Simulation summary

According to DFT-LDA, HPb₂PF₁₀ (P1̄) has a calculated largest energy gap near the Fermi level of 5.369 eV and a calculated energy gap between occupied and unoccupied states of 5.369 eV. According to HSE06 hybrid DFT, Y₂Sc₃InN₆ (C2) has a calculated largest energy gap near the Fermi level of 1.785 eV and a calculated energy gap between occupied and unoccupied states of 1.785 eV. According to HSE06 hybrid DFT, TiGe₃O₈ (P2/m) has a calculated largest energy gap near the Fermi level of 3.099 eV and a calculated energy gap between occupied and unoccupied states of 3.099 eV. According to HISS, Na₂PbMnBr₆ (R3) has a calculated largest energy gap near the Fermi level of 4.301 eV, a calculated energy gap between occupied and unoccupied states of 4.301 eV and a maximum local spin moment of 4.706 Bohr magnetons. At the mBJ level, GaAl3PAs3 (Amm2) shows a calculated largest energy gap near the Fermi level of 2.019 eV and a calculated energy gap between occupied and unoccupied states of 2.019 eV. According to HSE12, a Ba dopant on a La site (BaLa) in SrLa₂O₄ (Fd3̄m) (1 out of 8) has a calculated largest energy gap near the Fermi level of 4.434 eV, a calculated energy gap between occupied and unoccupied states of 0.571 eV, a total magnetic moment per cell of 1 Bohr magnetons and a maximum local spin moment of 0.269 Bohr magnetons. At the GGA-PBEsol level, MgCu₂GeTe₄ (I4̄2m) shows a calculated largest energy gap near the Fermi level of 0.236 eV and a calculated energy gap between occupied and unoccupied states of 0.090 eV. At the HSE06 hybrid DFT level, CaLa₂Se₄ (P2/m) shows a calculated largest energy gap near the Fermi level of 2.034 eV and a calculated energy gap between occupied and unoccupied states of 2.034 eV. At the DFT-LDA level, a neutral P vacancy (next to 3 Ca and 4 Mg) in CaMg5P4 (P-3m1) (40-atom cell) (remark: doubtful) shows a calculated largest energy gap near the Fermi level of 0.925 eV. At the DFT-LDA level, an Al dopant on a Sn site (AlSn) in Cd₂HfSnO₆ (R3) (1 out of 4) (remark: doubtful: the moment doesn't fit the electron count, so bands are partly filled on this k-mesh) shows a calculated largest energy gap near the Fermi level of 1.931 eV and a calculated energy gap between occupied and unoccupied states of 0.000 eV. According to DSH, a neutral missing O atom (VO) (site 2 of 4) in Mg₂GeSi₂O₈ (C2/m) (26-atom host supercell) has a calculated largest energy gap near the Fermi level of 6.699 eV and a calculated energy gap between occupied and unoccupied states of 6.699 eV. According to HSE06 hybrid DFT, a sheet of LiInI₄O₁₂ has a calculated largest energy gap near the Fermi level of 4.683 eV and a calculated energy gap between occupied and unoccupied states of 4.683 eV. According to r²SCAN0, an Al dopant on a Sn site (AlSn) in In₂SnTeO₈ (Cmmm) (1 out of 4) has a calculated largest energy gap near the Fermi level of 2.052 eV, a calculated energy gap between occupied and unoccupied states of 1.171 eV, a total magnetic moment per cell of 1 Bohr magnetons and a maximum local spin moment of 0.333 Bohr magnetons. According to HISS, beta-silver gallium oxide has a calculated largest energy gap near the Fermi level of 2.788 eV and a calculated energy gap between occupied and unoccupied states of 2.788 eV. Experimentally, it has a band gap of 2.18 eV (β, cristobalite structure). At the HSE06 hybrid DFT level, a Co dopant on a Cr site (CoCr) in elpasolite K₂NaCrF₆ (1 out of 4) (remark: doubtful: the run may have ended in a false, metastable or unconverged electronic or spin state) shows a calculated largest energy gap near the Fermi level of 3.393 eV, a calculated energy gap between occupied and unoccupied states of 3.393 eV, a total magnetic moment per cell of 9 Bohr magnetons and a maximum local spin moment of 2.852 Bohr magnetons. At the HSE06 hybrid DFT level, a neutral Sr vacancy in SrInGeH (P3m1) (36-atom cell) (remark: doubtful: the moment doesn't fit the electron count, so bands are partly filled on this k-mesh) shows a calculated largest energy gap near the Fermi level of 0.949 eV, a calculated energy gap between occupied and unoccupied states of 0.000 eV, a total magnetic moment per cell of 0.750 Bohr magnetons and a maximum local spin moment of 0.094 Bohr magnetons. According to HSE06 hybrid DFT, Ge₁₁Si (Pm) has a calculated largest energy gap near the Fermi level of 0.772 eV and a calculated energy gap between occupied and unoccupied states of 0.772 eV. At the r2SCAN meta-GGA level, CdZn3S2Se2 (R3m) shows a calculated largest energy gap near the Fermi level of 1.792 eV and a calculated energy gap between occupied and unoccupied states of 1.792 eV. According to DD-r²SCANH, neutral interstitial O (Oᵢ) in LiYS₂ (I4₁/amd) (32-atom host supercell) has a calculated largest energy gap near the Fermi level of 3.630 eV and a calculated energy gap between occupied and unoccupied states of 3.630 eV. According to HSE06 hybrid DFT, MgCdSTe (P3m1) has a calculated largest energy gap near the Fermi level of 1.313 eV and a calculated energy gap between occupied and unoccupied states of 1.313 eV. At the r²SCANh level, In₂GaN₃ (P4̄m2) shows a calculated largest energy gap near the Fermi level of 0.913 eV and a calculated energy gap between occupied and unoccupied states of 0.913 eV. At the HSE06 hybrid DFT level, a S dopant on a Se site (SSe) (site 2 of 3) in a sheet of Hf₂PtSe₃Te₃ (1 out of 9) shows a calculated largest energy gap near the Fermi level of 0.963 eV and a calculated energy gap between occupied and unoccupied states of 0.963 eV. At the BLYP level, delafossite LaCuO₂ (R3̄m) shows a calculated largest energy gap near the Fermi level of 2.692 eV and a calculated energy gap between occupied and unoccupied states of 2.692 eV. At the HSE06 hybrid DFT level, S substituting for Se (site 3 of 3) in Cu3PSe4 (Pmn21) (1 in 16) shows a calculated largest energy gap near the Fermi level of 1.354 eV and a calculated energy gap between occupied and unoccupied states of 1.354 eV. Experimentally, undoped Cu3PSe4 (Pmn21) has a band gap of 1.35 eV (optical band gap). According to HSE06 hybrid DFT, a neutral Ge antisite on the Si site (GeSi) (next to 4 Sn) in Sn₅GeSi₄ (Cm) (30-atom host supercell) has a calculated largest energy gap near the Fermi level of 0.808 eV and a calculated energy gap between occupied and unoccupied states of 0.808 eV. According to DD-RSH-CAM, BaAg₂GeSe₄ (I222) has a calculated largest energy gap near the Fermi level of 1.390 eV and a calculated energy gap between occupied and unoccupied states of 1.390 eV. Measurements on it find a band gap of 1.57 eV (298 K, diffuse reflectance). At the DD-RSH-CAM level, an Al dopant on a Zn site (AlZn) in Zn₂SiO₅ (Cm) (1 out of 8) shows a calculated largest energy gap near the Fermi level of 6.524 eV, a calculated energy gap between occupied and unoccupied states of 6.524 eV, a total magnetic moment per cell of 1 Bohr magnetons and a maximum local spin moment of 0.576 Bohr magnetons. At the vdW-DF-cx level, the neutral Ag self-interstitial (Agᵢ) in NaAgO (Cmme) (24-atom host supercell) shows a calculated largest energy gap near the Fermi level of 0.639 eV and a calculated energy gap between occupied and unoccupied states of 0.000 eV. At the HSE06 hybrid DFT level, wurtzite CdTe (P63mc) shows a calculated largest energy gap near the Fermi level of 1.545 eV and a calculated energy gap between occupied and unoccupied states of 1.545 eV. In the lab, CdTe (P63mc) shows a band gap of 1.47 eV (film, UV-Vis absorption). At the HSE06 hybrid DFT level, InGaAsSb (I2₁2₁2₁) shows a calculated largest energy gap near the Fermi level of 0.378 eV and a calculated energy gap between occupied and unoccupied states of 0.378 eV. At the PBE0 level, a Sn dopant on a Mo site (SnMo) (site 1 of 2) in BaMo₆Te₆ (P6̄) (1 out of 12) shows a calculated largest energy gap near the Fermi level of 1.151 eV and a calculated energy gap between occupied and unoccupied states of 1.151 eV. At the DD-r²SCANH level, a Se dopant on a Br site (SeBr) in TaCl₃Br (Immm) (1 out of 8) shows a calculated largest energy gap near the Fermi level of 2.512 eV, a calculated energy gap between occupied and unoccupied states of 2.512 eV, a total magnetic moment per cell of 1 Bohr magnetons and a maximum local spin moment of 0.379 Bohr magnetons.